At the PBEsol on rescaled r2SCAN geometries level, V2AlC (P63/mmc) shows a formation enthalpy of -0.6 eV per atom. In the lab, V2AlC (P63/mmc) shows a formation enthalpy of -188 kJ/mol (give or take 0.037, at 298 K, from a reaction's equilibrium temperature).
According to RPBE//rev-vdW-DF2, VP4 (C2/c, #15) (remark: not checked against measurements) has a formation enthalpy (from solid V and black phosphorus) of -0.4 eV per atom.
At the rev-vdW-DF2 level, hexagonal Ni2P (remark: not checked against measurements) shows a formation enthalpy (from solid Ni and black phosphorus) of -0.5 eV per atom.
According to RPBE//rev-vdW-DF2, TaBr5 (Pnma, #62) (remark: not checked against measurements) has a formation enthalpy (from solid Ta and Br₂ gas) of -0.9 eV per atom.
At the RPBE//rev-vdW-DF2 level, ZnP4 (P41212, #92) (remark: not checked against measurements) shows a formation enthalpy (from solid Zn and black phosphorus) of -0.1 eV per atom.
According to r2SCAN+rVV10//rev-vdW-DF2, CoI2 (C2/m, #12) (remark: not checked against measurements; open d shells are described poorly without a U) has a formation enthalpy (from solid Co and I₂ gas) of -0.5 eV per atom.
According to r2SCAN+rVV10//rev-vdW-DF2, Sc3P (Pnma, #62) (remark: not checked against measurements; counts from a magnetic state of an element, which rev-vdW-DF2 finds nonmagnetic) has a formation enthalpy (from solid Sc and black phosphorus) of -0.9 eV per atom.
At the RPBE//rev-vdW-DF2 level, rutile VO2 (remark: not checked against measurements; has imaginary modes; open d shells are described poorly without a U) shows a formation enthalpy of -2.2 eV per atom. In the lab, it shows a formation enthalpy of -713 kJ/mol (tetragonal).
According to RPBE//rev-vdW-DF2, Pt2B (P63/mmc, #194) (remark: not checked against measurements) has a formation enthalpy of -0.2 eV per atom.
According to optB88-vdW//rev-vdW-DF2, PtBr3 (R-3, #148) (remark: not checked against measurements) has a formation enthalpy (from solid Pt and Br₂ gas) of -0.5 eV per atom.
According to RPBE//rev-vdW-DF2, MoZn6 (Fm-3m, #225) (remark: not checked against measurements) has a formation enthalpy of 0.0 eV per atom.
At the RPBE//rev-vdW-DF2 level, Zr3Al2 (P42/mnm) shows a formation enthalpy of -0.4 eV per atom. In experiments on it, the formation enthalpy is -245 kJ/mol (tetragonal Al2Zr3 type (tP20), 298 K, solution calorimetry in liquid Al).
At the optB88-vdW//rev-vdW-DF2 level, orthorhombic PtSi (Pnma) shows a formation enthalpy of -0.6 eV per atom. In experiments on it, the formation enthalpy is -120 kJ/mol (298.15 K).
At the r2SCAN+rVV10//rev-vdW-DF2 level, CoP (Pnma, #62) (remark: not checked against measurements) shows a formation enthalpy (from solid Co and black phosphorus) of -0.5 eV per atom.
According to r2SCAN+rVV10 on rescaled r2SCAN geometries, ZrB2 (P6/mmm, #191) has a formation enthalpy of -1.1 eV per atom. In the lab, ZrB2 (P6/mmm) shows a formation enthalpy of -292.9 kJ/mol, or -1.012 eV/atom (298 K, vapour pressure).
At the optB88-vdW//rev-vdW-DF2 level, brookite TiO2 (Pbca) (remark: not checked against measurements) shows a formation enthalpy of -3.3 eV per atom. In the lab, it shows a formation enthalpy of -941.8 kJ/mol (brookite, 298 K).